Benchmark for cubic RbMnF3

Density. Calculations give 4.625 g/cm³ with DFT-LDA. Experiment gives 4.31 g/cm³.

Lattice constant a. Calculations give 4.138 Å with DFT-LDA. Measurements give 4.242 Å (cubic perovskite), 4.25 Å (cubic, X-ray diffraction), 4.23 Å (295 K, approximate value) and 4.24 Å.